Computed values

Task: estimate the PBE result for wurtzite CdS [P63mc] (remark: doubtful).
Answer: static relative permittivity 10.0
In the lab, it shows a static permittivity of 9.53 (single crystal, SAW substrate).

Q: What does PBEsol give for InAlO3 [R32, no. 155] (uniaxial strain ε = +2.25% along [0001])?
A: The static relative permittivity is 13.2.

Q: What does PBEsol give for β-trimagnesium diarsenide [P-3m1, no. 164] (+2% biaxial (10-10) strain at constant perpendicular cell length) (remark: doubtful)?
A: The static relative permittivity is 28.0.

Q: What does r2SCAN+D3(BJ)-ATM give for Cs2SeBr6 [Fm-3m]?
A: The static relative permittivity is 7.4.

Task: estimate the PBEsol result for K2HgO2 [I4/mmm, no. 139].
Answer: static relative permittivity 6.5

Q: What does PBEsol give for ScAlN2 [C2/m, no. 12] (remark: doubtful)?
A: The static relative permittivity is 44.3.

Q: What does PBEsol give for defect chalcopyrite zinc gallium sulfide?
A: The static relative permittivity is 9.3.

Q: What does PBEsol give for 3C-aluminium nitride?
A: The static relative permittivity is 8.5.
As measured, AlN (F-43m) has a static permittivity of 8.07 (film, from the ellipsometric dielectric function).